{"compound": "MoNi2Al intermetallic", "space_group": "Fm-3m", "method": "r2SCAN meta-GGA", "electronic DOS in a window of about ±0.2 eV centered on the Fermi energy [states/eV per atom]": 0.750, "average Fermi velocity [10⁵ m/s]": 3.472, "G_Hill [GPa]": 51.52, "aggregate Young's modulus Y (VRH) [GPa]": 143.2, "elastic modulus C11 [GPa]": 235.5, "elastic modulus C12 [GPa]": 205.4}
{"compound": "Pd3Pt3GeSi2", "space_group": "Amm2", "system": "+1.2% (001) biaxial strain", "method": "revPBE", "electronic DOS in a window of about ±0.2 eV centered on the Fermi energy [states/eV per atom]": 0.198}
{"compound": "Co4Al3Fe intermetallic", "space_group": "P4/mmm", "system": "+1% (100) biaxial strain", "method": "DFT-LDA", "electronic DOS in a window of about ±0.2 eV centered on the Fermi energy [states/eV per atom]": 0.411, "spin polarisation near the Fermi level [%]": 40.82, "largest local spin magnetic moment μ_spin [Bohr magnetons]": 2.832}
{"compound": "GaSbSe3", "system": "2D slab, in-plane strain: +3%, biaxial", "method": "DFT (PBE)", "remark": "doubtful", "electronic DOS in a window of about ±0.2 eV centered on the Fermi energy [states/eV per atom]": 0.252}
{"compound": "barium yttrium manganese oxide (BaYMn2O5)", "space_group": "P4/mmm", "system": "under uniaxial strain of +2.4% in the [001] direction, other dimensions fixed", "method": "BLYP", "remark": "not the ground state", "electronic DOS in a window of about ±0.2 eV centered on the Fermi energy [states/eV per atom]": 0.258, "spin polarisation near the Fermi level [%]": 23.99, "largest local spin magnetic moment μ_spin [Bohr magnetons]": 3.671, "measured": "unstrained BaYMn2O5 (P4/nmm): ordered moment 3.91 μB (for Mn, powder neutron diffraction)"}
{"compound": "platinum palladium silicide (PtPdSi)", "space_group": "F-43m", "system": "ε_[001] = +1.5%, uniaxial", "method": "rev-vdW-DF2", "electronic DOS in a window of about ±0.2 eV centered on the Fermi energy [states/eV per atom]": 0.425, "average Fermi velocity [10⁵ m/s]": 6.813, "total energy per atom referenced to zero strain [meV/atom]": -1.856, "applied uniaxial stress (σ > 0 for tension) [GPa]": -1.385}
{"compound": "LiGa3 intermetallic", "space_group": "Pm-3m", "method": "r2SCAN meta-GGA", "electronic DOS in a window of about ±0.2 eV centered on the Fermi energy [states/eV per atom]": 0.302}
{"compound": "PbLi2SiO4", "space_group": "Pmmm", "method": "PBE+D3", "electronic DOS in a window of about ±0.2 eV centered on the Fermi energy [states/eV per atom]": 0.077}
{"compound": "titanium aluminum nitride (TiAl3N4)", "space_group": "P-43m", "system": "under 4 GPa", "method": "DFT-LDA", "electronic DOS in a window of about ±0.2 eV centered on the Fermi energy [states/eV per atom]": 0.459}
{"compound": "BaSnO2S", "space_group": "P4/mmm", "system": "at 8 GPa", "method": "r2SCAN meta-GGA", "remark": "doubtful", "electronic DOS in a window of about ±0.2 eV centered on the Fermi energy [states/eV per atom]": 0.028}
{"compound": "Y2ZrNb", "space_group": "Pmm2", "method": "DFT (PBEsol)", "electronic DOS in a window of about ±0.2 eV centered on the Fermi energy [states/eV per atom]": 1.200, "average Fermi velocity [10⁵ m/s]": 2.482}
{"compound": "Fe3CoPdCu", "space_group": "Amm2", "method": "r2SCAN meta-GGA", "electronic DOS in a window of about ±0.2 eV centered on the Fermi energy [states/eV per atom]": 0.600, "spin polarisation near the Fermi level [%]": -51.68, "largest local spin magnetic moment μ_spin [Bohr magnetons]": 3.038}
{"compound": "MgPt intermetallic", "space_group": "P213", "system": "-1.5% equibiaxial strain in (001), other strain components zero", "method": "SCAN", "electronic DOS in a window of about ±0.2 eV centered on the Fermi energy [states/eV per atom]": 0.377}
{"compound": "rhombohedral Sb", "space_group": "R-3m", "system": "+2% (0001) biaxial strain", "method": "PBEsol+D3(BJ)", "remark": "doubtful", "electronic DOS in a window of about ±0.2 eV centered on the Fermi energy [states/eV per atom]": 0.086}
{"compound": "niobium vanadium nitride (Nb4VN5)", "space_group": "P-6m2", "system": "+2% (0001) biaxial strain", "method": "DFT (PBEsol)", "electronic DOS in a window of about ±0.2 eV centered on the Fermi energy [states/eV per atom]": 0.162, "total energy per atom referenced to zero strain [meV/atom]": 18.21, "mean in-plane stress (negative in compression) [GPa]": 14.08}
{"compound": "Ge5C", "space_group": "P3m1", "method": "DFT (PBE)", "remark": "doubtful", "electronic DOS in a window of about ±0.2 eV centered on the Fermi energy [states/eV per atom]": 0.073}